Calculations on Ge4SSe3 [Pm] (-2.25% uniaxial strain along [010]) with GLLB-SC yield a calculated band gap of 1.46 eV. Experiment gives GeS0.25Se0.75 (alloy, Pnma) a band gap of 1.27 eV (nanostructure, diffuse reflectance).

Calculations on Fe6CoPt5 [P4/mmm] with PBE yield a calculated band gap of 0.00 eV.

With PBE0, we obtain for Cu2InAlO4 [C2/m] a calculated band gap of 2.92 eV.

Calculations on Pb3ZrTi2O9 [P4mm] (+2.4% biaxial strain in the (100) plane) with HSE06 yield a calculated band gap of 3.18 eV.